Crystal, Symmetry, System, Theory, Volume [Å³ per atom], lab value
Ga2B2N3Sb, R3m, -, rev-vdW-DF2, 11.6, -
L12 Rh3Ta, Pm-3m, -, HISS, 14.1, volume = 14.38 Å³/atom (diffraction)
platinum digermanide (PtGe2), Fm-3m, -, PET-OMAD-S (machine-learned potential), 18.0, PtGe2 (Pnnm): volume = 17.39 Å³/atom (diffraction)
TaMo3, Immm, -, EAM (force field), 16.1, -
Sc2IrCo, Fm-3m, -, HSE06, 16.5, -
GdYAl4 intermetallic, F-43m, superlattice period 1 + 1, MACE-MPA-0 (machine-learned potential), 20.5, -
La2AgAuIn6 intermetallic, P4mm, superlattice period 1 + 1, vdW-DF3-opt1, 25.0, -
scandium indium telluride (ScInTe2), P-6m2, superlattice period 2 + 2, r²SCAN, 32.4, -